In2MnF4 in I4/mmm
functional: DFT-PBEsol
effective mass of electrons: 0.39 m0

BiLiCl4, 2D sheet
functional: RPBE+D3
effective mass of electrons: 0.54 m0

Zr2CN in P4/mmm, +3% biaxial strain in the (100) plane
functional: DFT-PBEsol
DOS within ~0.2 eV of E_F: 0.266 states/eV per atom
average electron speed at the Fermi level: 7.733 10⁵ m/s
E_strain: 35.45 meV atom⁻¹
half-trace of the in-plane stress tensor (compression negative): 14.79 GPa

CrI3, 2D sheet
functional: DFT (LDA)
VBM depth below vacuum: 5.77 eV

ZrTi2CN2 in I4/mmm
functional: DFT-r2SCAN
DOS within ~0.2 eV of E_F: 0.379 states/eV per atom

YHf2TaO8 in I-4
functional: DFT-PBEsol
volume: 11.3 Å³ per atom

cubic perovskite CdTiO3 in Pm-3m
functional: SevenNet-0 (machine-learned potential)
volume: 11.7 Å³ per atom
measured: volume = 10.55 Å³/atom (diffraction)

NbZrCN in P4/mmm, [001] axis strained by -1.5%, remaining dimensions unchanged
functional: DFT-r2SCAN
remark: without LO-TO splitting
top zone-centre optical mode: 581 cm⁻¹

ordered In1.5Al0.5O3 in Cm
functional: DFT-PBE
directionally averaged hole effective mass (harmonic mean): 1.519 m0

BiZnK4As in R3m, (10-10)-plane biaxial strain: +1%, cell clamped out of plane
functional: HSE06@PBE
theoretical energy gap: 0.92 eV

CoPtFeMn in P4mm, biaxially strained by +2.4% in the (100) plane
functional: PET-OMat-S (machine-learned potential)
E_strain: 10.81 meV atom⁻¹
half-trace of the in-plane stress tensor (compression negative): 5.619 GPa

SrSbP in P4/nmm
functional: DFT-PBEsol
volume: 28.1 Å³ per atom